DFT results

Task: estimate the r2SCAN meta-GGA result for Hg4ZnSe5 (mercury zinc selenide) (space group R3m).
Answer: cell volume per atom 28 Å^3/atom

When BiCrO3 (C2/c) is measured, the volume is 11.77 Å³/atom (80 K, diffraction).
Task: estimate the r2SCAN meta-GGA result for BiCrO3 (space group C2/c).
Answer: cell volume per atom 12 Å^3/atom

Q: What does r2SCAN meta-GGA give for the Nd-Cu-Ga compound Nd3CuGa3 (space group C2/m)?
A: The cell volume per atom is 24 Å^3/atom.

Q: What does r²SCAN+U give for trirutile Cr2MoO6?
A: The cell volume per atom is 10 Å^3/atom.

Q: What does r2SCAN meta-GGA give for HfTi2N4 (hafnium titanium nitride) (space group Pnma)?
A: The cell volume per atom is 10 Å^3/atom.

In the lab, B2CuO6Sr2 (P21/c) shows a volume of 12.26 Å³/atom (diffraction).
Q: What does r²SCAN+U give for B2CuO6Sr2 (space group P21/c)?
A: The cell volume per atom is 12 Å^3/atom.

Q: What does r2SCAN meta-GGA give for the Sc-Tl compound Sc5Tl4 (space group P63/mcm)?
A: The cell volume per atom is 23 Å^3/atom.

Experiment gives Y2MoTe3O12 (Pnma) a volume of 13.95 Å³/atom (298 K, diffraction).
Q: What does r²SCAN+rVV10 give for Y2MoTe3O12 (space group Pnma)?
A: The cell volume per atom is 14 Å^3/atom.

Task: estimate the r2SCAN meta-GGA result for NiPdTe (space group P4/nmm).
Answer: cell volume per atom 17 Å^3/atom

Q: What does OFR2 give for beta-NNb2 (space group P-31m)?
A: The cell volume per atom is 13 Å^3/atom.

Task: estimate the HSE06 hybrid DFT result for GdTb(PO4)2 (space group I-4m2).
Answer: cell volume per atom 12 Å^3/atom

In experiments on S3Sb2 (Pnma), the volume is 24.22 Å³/atom (128 K, diffraction).
Task: estimate the r²SCAN+rVV10 result for stibnite (S3Sb2).
Answer: cell volume per atom 25 Å^3/atom

Task: estimate the r²SCAN+rVV10 result for Sc3AgO (scandium silver oxide) (space group I4/mcm).
Answer: cell volume per atom 17 Å^3/atom

Experiment gives HfO4Si (I41/amd) a volume of 10.73 Å³/atom (diffraction).
Q: What does PBE0 give for zircon-type HfO4Si?
A: The cell volume per atom is 11 Å^3/atom.

Q: What does r2SCAN meta-GGA give for SrRh6B4 (strontium rhodium boride) (space group P6/mmm)?
A: The cell volume per atom is 14 Å^3/atom.

Task: estimate the r2SCAN meta-GGA result for Zr4Co2In3Sn2 (space group P2/m).
Answer: cell volume per atom 20 Å^3/atom

Task: estimate the r²SCAN+U result for TiV2O4 (titanium vanadium oxide) (space group Cmmm).
Answer: cell volume per atom 11 Å^3/atom

Task: estimate the r2SCAN meta-GGA result for MnRh4Zn3 (space group Pmmm).
Answer: cell volume per atom 13 Å^3/atom

Q: What does r²SCAN+U give for Fe2AlO4 spinel (space group Fd-3m)?
A: The cell volume per atom is 10 Å^3/atom.

Q: What does HSE06+D3 give for Al2(CN2)3 (space group R-3c)?
A: The cell volume per atom is 10 Å^3/atom.

Q: What does r²SCAN+rVV10 give for ullmannite-type IrSbSe?
A: The cell volume per atom is 20 Å^3/atom.

Q: What does r2SCAN meta-GGA give for CdBe3Se4 (cadmium beryllium selenide) (space group R3m)?
A: The cell volume per atom is 20 Å^3/atom.

Task: estimate the r2SCAN meta-GGA result for the Sr-Mg-Al compound SrMg5Al2 (space group Immm).
Answer: cell volume per atom 25 Å^3/atom

Task: estimate the r²SCAN+rVV10 result for SnO(SeO4) (space group C2/c).
Answer: cell volume per atom 14 Å^3/atom